Computed values

Calculations on CoAg2Al (P3m1) (at 15 GPa) with DFT-PBE yield a net magnetic moment of 0.19 μB per atom.

With DFT (LDA), we obtain for β-Ge3N4 (P6_3/m, no. 176) a volume of 12.3 Å³ per atom.

Calculations on Ga3PAs2 (P3m1) with DFT-HSE06 yield a calculated smallest direct gap of 1.728 eV.

With DFT-PBEsol, we obtain for HfTi3Si2Ge2 (Pm) a formation energy of -0.75 eV per atom.

With GFN1-xTB (tight binding), we obtain for B2NP (P3m1, no. 156) (+3% uniaxial strain parallel to [0001]) (remark: without LO-TO splitting) a highest zone-center phonon frequency of 904 cm⁻¹.

Calculations on TiSi2O6 (C2, no. 5) with RPBE yield a volume of 15.0 Å³ per atom.

Calculations on calcium ruthenium tin oxide (Ca2RuSnO6) (I4/m, no. 87) (with the lattice vectors of Sr2RuSnO6) with DFT-PBEsol yield a net magnetic moment of 0.20 μB per atom.

With HSEsol, we obtain for ordered In0.5Ga0.5N (P3m1, no. 156) (under 8 GPa pressure) a calculated band gap of 1.45 eV. Experiment gives In0.5Ga0.5N (alloy, wurtzite, P63mc) a band gap of 1.75 eV (film, 295 K, optical absorption).

With AM05, we obtain for TaCoIr intermetallic (Imma, no. 74) (remark: doubtful: it includes the strain energy of another functional's geometry) a formation energy of -0.33 eV per atom.

With SevenNet-0 (machine-learned potential), we obtain for gold scandium selenide (AuScSe2) (P3m1, no. 156) (remark: doubtful: it relaxed to a cell whose proportions differ from the given one's by over 8%; without LO-TO splitting) a highest zone-center phonon frequency of 268 cm⁻¹.

With DFT-PBEsol, we obtain for ordered TiSi0.5Ge0.5 (Pmmm, no. 47) (remark: without LO-TO splitting) a highest zone-center phonon frequency of 367 cm⁻¹.

Calculations on SiZrGe2O8 (Pmm2) with PBE+D3(BJ) yield a formation energy of -2.11 eV per atom.